{"formula": "rhombohedral Ba2LaRuO6", "sg": "R-3, #148", "case": "-1.6% [1-100] uniaxial strain", "xc": "hybrid DFT (HSE06)", "lattice parameter c [angstrom]": 14.86, "mass per unit volume [g/cm3]": 6.544, "mean nearest-neighbour distance [angstrom]": 2.152, "shortest O–neighbor distance in the first coordination shell [angstrom]": 1.949, "maximum first-shell bond length around oxygen [angstrom]": 1.951, "average strain perpendicular to the loading direction [%]": 0.754}
{"formula": "rhombohedral CuInSn6", "sg": "R-3, #148", "case": "-3.6% [1-100] uniaxial strain", "xc": "DFT (r2SCAN)", "remark": "doubtful", "lattice parameter c [angstrom]": 15.27, "mass per unit volume [g/cm3]": 7.047, "mean nearest-neighbour distance [angstrom]": 2.707, "shortest Cu–neighbor distance in the first coordination shell [angstrom]": 2.610, "maximum first-shell bond length around copper [angstrom]": 2.812}
{"formula": "rhombohedral NaCa3Ta4N8", "sg": "R-3m, #166", "case": "+0.75% [11-20] uniaxial strain", "xc": "DFT (r2SCAN)", "lattice parameter c [angstrom]": 16.72, "mass per unit volume [g/cm3]": 8.440, "mean nearest-neighbour distance [angstrom]": 2.224, "shortest Na–neighbor distance in the first coordination shell [angstrom]": 2.450, "maximum first-shell bond length around sodium [angstrom]": 2.456, "average strain perpendicular to the loading direction [%]": -0.149}
{"formula": "Zr6Zn7", "sg": "R-3m", "xc": "DFT (r2SCAN)", "remark": "doubtful: two programs disagree under PBEsol", "lattice parameter c [angstrom]": 28.61}
{"formula": "Mn2HgS2Te", "sg": "I-4m2", "xc": "DFT (PBEsol)", "remark": "not the ground state; doubtful", "lattice parameter c [angstrom]": 17.76}
{"formula": "tetragonal KGaSe2", "sg": "I-42d, #122", "xc": "hybrid DFT (HSE06)", "remark": "doubtful: two programs disagree under PBEsol", "lattice parameter c [angstrom]": 8.943}
{"formula": "LiCo2IO6", "sg": "R3", "case": "+1.5% biaxial strain in the (10-10) plane", "xc": "hybrid DFT (HSE06)", "lattice parameter c [angstrom]": 13.03, "mass per unit volume [g/cm3]": 5.818, "mean nearest-neighbour distance [angstrom]": 1.939, "shortest Li–neighbor distance in the first coordination shell [angstrom]": 2.156, "maximum first-shell bond length around lithium [angstrom]": 2.216, "strain perpendicular to the (10-10) plane [%]": -1.113}
{"formula": "rhombohedral Ni2Se3", "sg": "R-3m, #166", "xc": "r²SCAN+rVV10", "remark": "doubtful", "lattice parameter c [angstrom]": 23.84}
{"formula": "tetragonal LaIrAs", "sg": "I4_1md, #109", "case": "-3% [100] uniaxial strain", "xc": "DFT (r2SCAN)", "lattice parameter c [angstrom]": 15.11, "mass per unit volume [g/cm3]": 10.23, "mean nearest-neighbour distance [angstrom]": 2.703, "shortest La–neighbor distance in the first coordination shell [angstrom]": 3.192, "maximum first-shell bond length around lanthanum [angstrom]": 3.353, "average strain perpendicular to the loading direction [%]": 1.068}
{"formula": "C4H12CuN2O4", "sg": "P21/c", "case": "at 0.5 GPa", "xc": "HSE06+D3", "remark": "doubtful: two programs disagree under rVV10", "lattice parameter c [angstrom]": 7.131, "measured": "C4H12CuN2O4 (P21/c): a = 5.452, b = 10.22, c = 7.518 Å (single crystal, 295 K, single-crystal X-ray diffraction, on the paper's own axes)"}
{"formula": "rutile SnO2", "sg": "P42/mnm", "case": "+1.5% biaxial strain in the (100) plane", "xc": "hybrid DFT (HSE06)", "lattice parameter c [angstrom]": 3.236, "mass per unit volume [g/cm3]": 6.868, "mean nearest-neighbour distance [angstrom]": 2.059, "shortest Sn–neighbor distance in the first coordination shell [angstrom]": 2.059, "maximum first-shell bond length around tin [angstrom]": 2.074, "strain perpendicular to the (100) plane [%]": -1.891, "measured": "unstrained SnO2 (P42/mnm): density 6.95 g/cm³ (298 K); unstrained SnO2 (rutile, P42/mnm): a = 4.737, c = 3.186 Å (low temperature)"}
{"formula": "trigonal Ni2PtAl3", "sg": "P3m1, #156", "case": "ε_biax = +1% in the (10-10) plane", "xc": "DFT (r2SCAN)", "lattice parameter c [angstrom]": 12.21, "mass per unit volume [g/cm3]": 8.040, "mean nearest-neighbour distance [angstrom]": 2.476, "shortest Ni–neighbor distance in the first coordination shell [angstrom]": 2.423, "maximum first-shell bond length around nickel [angstrom]": 2.799, "strain perpendicular to the (10-10) plane [%]": -0.943}
{"formula": "α-HgS", "xc": "r²SCAN+D3(BJ)", "lattice parameter c [angstrom]": 9.555, "mass per unit volume [g/cm3]": 7.998, "mean nearest-neighbour distance [angstrom]": 2.388, "shortest Hg nearest-neighbor distance [angstrom]": 2.388, "measured": "c = 9.495 Å (α (cinnabar), X-ray diffraction), density 8.1 g/cm³ (cinnabar)"}